- TaNbP2 (Pmm2): PBEsol volume 15 A^3/atom
- SnSTe (P21/m, No. 11), (010) in-plane biaxial strain of +2%: PBE+D3(BJ) volume 27 A^3/atom
- SiO2 (Pna21): PBE+D3(BJ) volume 14 A^3/atom; vs measured: SiO2 (P3221): volume 12.55 Å³/atom (diffraction)
- Li12Ga4SO11 (Amm2): r2SCAN+rVV10 volume 11 A^3/atom
- TaScSn2O6 (Pmm2, No. 25): rev-vdW-DF2 volume 14 A^3/atom
- MgGeTi2O6 (R3, No. 146), (11-20) in-plane biaxial strain of -1.5%: PBEsol volume 11 A^3/atom
- Al2PAs (R3m), at 1 GPa: PBE volume 22 A^3/atom
- Hf7Sr (Pmm2, No. 25), (001) in-plane biaxial strain of +1.5%: PBE volume 25 A^3/atom
- MoTiTe4 (P-6m2, No. 187): LDA volume 24 A^3/atom
- HgCsSb (P63/mmc, No. 194): PET-MAD-S 1.6+D3(BJ) (machine-learned potential) volume 40 A^3/atom
- Ag2BeSiC2 (P-6m2, No. 187): rev-vdW-DF2 volume 13 A^3/atom
- SnZrSrPbO6 (P4/mmm, No. 123): vdW-DF-C09 volume 14 A^3/atom
- ordered HgS0.5Se0.5 (P3m1, No. 156): PBEsol volume 27 A^3/atom
- ReW3S7Te (P3m1, No. 156): rVV10 volume 19 A^3/atom
- SnCdPAs (R3m, No. 160), [0001] axis strained uniaxially by -0.8%: PBE+D3 volume 28 A^3/atom
- ReMo3S5Se3 (Pm, No. 6), [010] axis strained uniaxially by +1%: PBE+D3(BJ) volume 18 A^3/atom
- D022 Pd3Nb, (100) in-plane biaxial strain of -0.8%: PBE volume 15 A^3/atom; vs measured: unstrained Pd3Nb (I4/mmm): volume 14.90 Å³/atom (diffraction)
- Cu3Ir (Cmmm, No. 65): PBEsol volume 12 A^3/atom
- SnAlTa6C4 (P-6m2, No. 187): PBEsol volume 13 A^3/atom
- Pb6S5Se (C2/m): PBE volume 27 A^3/atom
- Ba2FeNbO6 (barium iron niobate) (P4/mmm, No. 123), P4/mmm ordering, 67% unlike pairs: PET-OMat-S (machine-learned potential) volume 14 A^3/atom
- ordered InSe0.5S0.5 (P63mc, No. 186): PBEsol+D3 volume 27 A^3/atom
- ordered Cd0.5Zn0.5Te (P3m1, No. 156): PBE+D3 volume 32 A^3/atom
- ordered Sn0.5Ge0.5SSe (Pm, No. 6), [001] axis strained uniaxially by +2.4%: PBE+D3(BJ) volume 23 A^3/atom